Simulation summary

Cu(OH)F [Pc]; r2SCAN+rVV10; cell volume per atom 8.8 Å³/atom [lab value: Cu(OH)F (P21/c): volume 9.87 Å³/atom (diffraction)]
Al1 Mo2 O6 V1 [#146]; r2SCAN+U; theoretical Eg (direct) 1.59 eV